Simulation summary

[TM] hexagonal CuLaP [#194] (remark: doubtful: the average over energy may be far from the value at the Fermi level itself, and can even change the other way): electronic density of states near the Fermi level (within about 0.2 eV) = 0.775 states/eV per atom
[Hartree-Fock] AlBr2I [P-1], at 2 GPa: calculated energy band gap = 11.18 eV
[SevenNet-l3i5 (machine-learned potential)] tetragonal H4LaY [#123], superlattice period 1 + 1: volume = 13.4 Å³ per atom
[PBEsol] La2Rh2Sb [Immm]: resistivity ρ at 300 K = 53.0 μΩ cm
[r2SCAN] rhombohedral InO2Pd [#166]: calculated energy band gap = 0.00 eV
[r2SCAN] tetragonal Cd2GaLiSe4 [#82]: formation energy from the elements = -0.91 eV atom⁻¹
[PBEsol] rhombohedral F6FeV [#148]: volume = 13.7 Å³ per atom
[r²SCAN+SOC] trigonal Ge2Sn [#164]: electronic density of states near the Fermi level (within about 0.2 eV) = 0.031 states/eV per atom
[PBEsol] monoclinic La6OSTe4 [#12], under 8 GPa: lowest optical-branch frequency at the BZ center (negative for an imaginary mode) = 54.16 cm^-1
[PBEsol] orthorhombic Ba6Ca2SrZn3 [#35], (001)-plane biaxial strain: +1.5%: volume = 41.1 Å³ per atom
[r2SCAN] monoclinic Cd5MgTe7Zn [#8], under 3 GPa: volume = 31.9 Å³ per atom
[PET-OMat-S (machine-learned potential)] Ti2RuSi2 [Immm]: volume = 14.9 Å³ per atom
[r2SCAN] rhombohedral ordered Cd0.25Mg0.75O [#166]: lowest optical-branch frequency at the BZ center (negative for an imaginary mode) = 112.4 cm^-1
[PBEsol] 2H-CuAlO2 [P63/mmc], -3.6% biaxial strain in the (11-20) plane: ε(0) = 9.5; vs observed: unstrained CuAlO2 (R-3m): static permittivity = 9.3 (single crystal, in the basal plane, infrared reflectance and fringe fit)
[r2SCAN] CsKRb2Br4F4 [Amm2]: volume = 27.3 Å³ per atom
[HSE06] tetragonal BrPZn2 [#122], -1.5% [001] uniaxial strain, lateral dimensions fixed: calculated Eg^dir = 2.928 eV